Calculated properties

DFT (LDA) predicts that SnO2 (space group Fd-3m) has a volume of 14 Å³ per atom. Experiment gives SnO2 (P42/mnm) a volume of 11.91 Å³/atom (diffraction).

rev-vdW-DF2 gives HfZr2Se2Te4 (space group Cm) a formation energy of -1.0 eV per atom.

DFT-PBEsol gives Ti2Fe3Sb2 (space group R3m) an elastic constant C13 of 118.1 GPa, an elastic constant C33 of 308.0 GPa, an elastic constant C44 of 103.3 GPa, a Poisson's ratio (Hill average) of 0.271, a longitudinal speed of sound in a polycrystal of 6.213 km/s and a transverse speed of sound in a polycrystal of 3.483 km/s.

HISS predicts that the (001) face of V4Rh4Co (space group I4/mmm) (t_film = 7.3 Å) has a work function of 4.3 eV.

SevenNet-0+D3(BJ) (machine-learned potential) gives a cadmium substitutional on indium in Ba3In2P4 (space group C2/c) (1 in every 8 substituted) a substitution energy of 0.3 eV.

r²SCAN+rVV10 predicts that CaMnCl6 (space group C2) has an electron effective mass of 1.66 electron masses.

r²SCAN+D3(BJ) predicts that Cl substituting for O (next to 2 Bi) in BaBi4O6Br2 (space group I4/mmm) (1 in 12) (remark: doubtful) has a density of states within about 0.4 eV of the Fermi level of 0.084 states/eV per atom.

DFT (LDA) predicts that the (100) face of Mn3Pd7 (space group C2/m) (t_film = 20.3 Å) (remark: not the ground state; doubtful: it includes the strain energy of another functional's geometry) has a surface energy of 2.2 J/m².

DFT (r2SCAN) gives Ce2Ru2Al (space group Cmce) a volume of 20 Å³ per atom.

vdW-DF predicts that a manganese substitutional on silicon in Ta2Si (space group I4/mcm) (1 in every 8 substituted) has a density of states within about 0.4 eV of the Fermi level of 0.625 states/eV per atom.

DFT (r2SCAN) gives an antimony substitutional on selenium (next to 4 Ca and 1 Sn) in Ca2SnSe4 (space group Pbam) (1 in every 16 substituted) a substitution energy of 3.2 eV.

DFT (r2SCAN) gives the (111) face of Cr2Pt6B (space group Fm-3m) (t_film = 9.2 Å) a surface energy of 1.8 J/m².